First-principles data

GeNb2O6 (Pnma) was studied in DFT-r2SCAN, where its calculated band gap equals 1.91 eV.
NaInSi2O6 pyroxene was studied in DFT-HSE06, where its calculated band gap equals 5.60 eV.
Sr2Ca2NF5 (Immm) was studied in DFT-HSE06, where its calculated band gap equals 3.29 eV.
ordered Cd0.75Zn0.25Te (I-42m) was studied in HSE06+D3, where its calculated band gap equals 1.83 eV.
Within DFT-HSE06, RbGdPdO3 (C2/m) is found to have a calculated band gap of 2.34 eV.
MgIn2O4 (P4122) was studied in DFT-HSE06, where its calculated band gap equals 3.06 eV.
SnBr4 (P2_1/c) was studied in DD-RSH-CAM with spin-orbit coupling, where its calculated band gap equals 5.08 eV.
Within DFT-HSE06, LiTa3O8 (C2/c) is found to have a calculated band gap of 5.01 eV.
Within DD-r²SCANH with spin-orbit coupling, ZrS3 (P2_1/m) is found to have a calculated band gap of 2.28 eV. When it is measured, the optical gap is 2.17 eV (monoclinic, single crystal, optical transmission).
Zn4ThTi5O16 (Cm) was studied in r²SCANh, where its calculated band gap equals 3.39 eV.
Within DFT-HSE06, InSiO3 (P-31m) is found to have a calculated band gap of 4.35 eV.
Mg2OS (Pmmn) was studied in DFT-HSE06, where its calculated band gap equals 4.36 eV.
Within DFT-HSE06, Ga3V(NO2)4(NO3)16 (C2) is found to have a calculated band gap of 2.70 eV.
Mg3WO6 (P2_1/c) was studied in an optimally tuned hybrid with spin-orbit coupling, where its calculated band gap equals 5.39 eV.
Within DFT-HSE06, RbBiSe2 (R-3m) is found to have a calculated band gap of 1.71 eV.
Within an optimally tuned hybrid with spin-orbit coupling, SrCd2Cl6 (P-31m) is found to have a calculated band gap of 7.24 eV.
Ba3Si6O9N4 (P3) was studied in DFT-HSE06, where its calculated band gap equals 6.05 eV.
Within DFT-HSE06, PbLaCuS3 (Pnma) is found to have a calculated band gap of 2.33 eV. As measured, PbLaCuS3 (orthorhombic) has a band gap of 1.5 eV (single crystal, approximate value).
LiAlS2 (Pna2_1) was studied in DFT-HSE06, where its calculated band gap equals 5.34 eV.
pyrite-type MgTe2 (Pa-3) was studied in G0W0 with spin-orbit coupling, where its calculated band gap equals 2.15 eV.
Within DFT-HSE06, orthorhombic FeSi2 is found to have a calculated band gap of 1.63 eV. In experiments on it, the band gap is 0.81 eV (beta (orthorhombic), single crystal, 4 K, optical transmission).
Within DFT-HSE06, ordered Hf0.25Zr0.75O2 (I-42m) is found to have a calculated band gap of 5.83 eV.
Within DFT-HSE06, Bi3InTe6 (R3m) is found to have a calculated band gap of 0.86 eV.
Within an optimally tuned hybrid with spin-orbit coupling, BaCa2In6O12 (P-6) is found to have a calculated band gap of 4.23 eV.
TiTaN (P3m1) was studied in DFT-HSE06, where its calculated band gap equals 0.00 eV.
BaMg2O3 (Immm) was studied in DD-r²SCANH with spin-orbit coupling, where its calculated band gap equals 6.05 eV.
Within DD-RSH-CAM, sinoite (Si2ON2) is found to have a calculated band gap of 8.24 eV.
Within DFT-HSE06, Bi16TaNb15O64 (P1) is found to have a calculated band gap of 3.93 eV.
chalcopyrite CuAlS2 was studied in DFT-HSE06, where its calculated band gap equals 3.16 eV. In experiments on CuAlS2 (I-42d), the band gap is 3.35 eV.
Within DFT-HSE06, Ba2MgSeO6 (Fm-3m) is found to have a calculated band gap of 2.66 eV.
Within r²SCAN+rVV10, Li2Mg3Si2 (R3m) is found to have a calculated band gap of 0.20 eV.
Sc2ZnN (Cmcm) was studied in DFT-r2SCAN, where its calculated band gap equals 0.00 eV.